DFT results

| Compound | Symmetry | System | Method | Result | experiment |
|---|---|---|---|---|---|
| DyPaO4 | P4/mmm | - | a search for hops corrected in HSE06 (with a learned potential, which alone relaxed some or all structures) | energy barrier for interstitial hydrogen migration in three dimensions with the HSE06 hybrid functional 0.64 eV | - |
| Sc2Hf5O13 | P-1 | - | r2SCAN+rVV10 | shear modulus G 110 GPa; Young's modulus E 283 GPa | - |
| Y2Mo2O7 | I41/a | - | r2SCAN+U+rVV10 | compression modulus 199 GPa | - |
| Zn2AlAsSe2 | C222, #21 | - | DFT-r2SCAN | crystal density 4.74 g/cm^3; E_compound − E_competing phases 26 meV per atom; atomization energy per atom 3.16 eV per atom | - |
| La7Hf | Fm-3m, #225 | - | DFT (LDA) | compression modulus 37 GPa | - |
| alpha-CdSO4 | - | - | r2SCAN+rVV10 | crystal density 4.82 g/cm^3; E_compound − E_competing phases -111 meV per atom; atomization energy per atom 4.22 eV per atom | density = 4.691 g/cm³ (293 K) |
| Be6BN4 | P-3m1, #164 | - | DFT-r2SCAN | heat of formation -0.90 eV per atom | - |
| AgAlS2 | Pna21, #33 | - | r2SCAN+rVV10 | heat of formation -0.90 eV per atom | - |
| Ba8Pd8O23 | P-1, #2 | non-spin-polarized | DFT-r2SCAN | computed VBM–CBM gap 0.84 eV | - |
| Ti2RuBe | P4/mmm, #123 | - | DFT-r2SCAN | cell volume per atom 13.6 A^3/atom | - |
| β-GaSe | P63/mmc | - | DFT-HSE06 | computed smallest direct band-gap energy Eg,dir 1.67 eV; computed SOC-corrected band gap 1.65 eV | smallest direct gap = 1.97 eV (powder, diffuse reflectance), band gap = 2.0 eV |
| CsBa6TiRu4O18 | P-3m1, #164 | - | DFT-PBEsol | compression modulus 71 GPa | - |